formula	symmetry	system	functional	result	experimental value
hexagonal NaBeAs	No. 194	+2% biaxial strain in the (10-10) plane	PBEsol	average volume per atom 19.1 Å3/atom	unstrained NaBeAs (P63/mmc): volume = 18.85 Å³/atom (diffraction)
trigonal CdZrF6	No. 163	-1% biaxial strain in the (0001) plane	HSE06	computed bandgap 8.09 eV	-
orthorhombic Al2TiO5	No. 58	at 10 GPa	MACE-MPA-0 (machine-learned potential)	average volume per atom 11.3 Å3/atom	-
monoclinic BaMg2Si2O7	No. 15	+2% uniaxial strain along [100]	r²SCAN	directionally averaged hole effective mass (harmonic mean) 5.473 mₑ; E_strain 1.119 meV per atom; stress along the uniaxial loading direction (positive for tension) 1.324 GPa	-